## ordered Mg0.5Zn0.5O (space group #8)
r2SCAN meta-GGA results
computed widest gap near the Fermi level: 2.368 eV
computed gap between filled and empty levels: 2.368 eV
experiment: Mg0.5Zn0.5O (alloy, P63mc): band gap = 4.5 eV (film)

## AgLi(10-10) slab (space group #194), 10.2 Å thick film
DFT (PBEsol) results
computed band gap: 0.00 eV

## wurtzite AlN (space group P63mc), (11-20) surface, 7.8 Å film
DFT (PBEsol) results
remark: doubtful: it includes the strain energy of another functional's geometry
surface energy: 2.38 J/m²

## Mo2Ta3(010) slab (space group #69), 4.6 Å thick film
r2SCAN+rVV10 results
remark: doubtful: it includes the strain energy of another functional's geometry
surface energy: 3.01 J/m²

## SiO2(100) slab (space group #33), 5.1 Å thick film
Tersoff (force field) results
surface energy: 2.34 J/m²
experiment: SiO2 (phase not stated): mean surface energy = 0.287 J/m²

## HfZrSi2O8 (space group I-4m2), Bi substituting for Si (site 1 of 2), 1 in 6
RPBE results
remark: doubtful: it includes the strain energy of another functional's geometry
substitution energy: 9.03 eV

## Zr2Hf3C2N3 (space group #160), Ta_Zr center (next to 6 N), 16.7% Ta doping
DFT (PBE) results
lattice constant a: 3.253 Å
lattice constant c: 39.71 Å
mean distance from the doped site to its 6 nearest neighbours: 2.279 Å
change in volume per atom: -0.883 %

## PtHfSi(010) slab (space group #62), 7.7 Å thick film
LAK results
work function: 4.62 eV

## Hf3TiN2 (space group Cc), Sn substituting for Ti, 1 in 6
DFT (PBE) results
lattice constant a: 6.390 Å
lattice constant b: 10.97 Å
lattice constant c: 6.037 Å
mean distance from the doped site to its 3 nearest neighbours: 2.515 Å
change in volume per atom: 1.211 %

## Ga3AsSb2 (space group #156), Mg_Ga center (next to 3 As and 1 Sb), 1 in every 12 substituted
DFT (PBE) results
density of states within about 0.4 eV of the Fermi level: 0.146 states/eV per atom

## CaAgAs (space group P-62m)
r2SCAN meta-GGA results
remark: doubtful: it includes the strain energy of another functional's geometry
formation energy: -0.89 eV per atom

## MnNaP(100) slab (space group #129), 9.4 Å thick film
DFT-LDA results
work function: 3.08 eV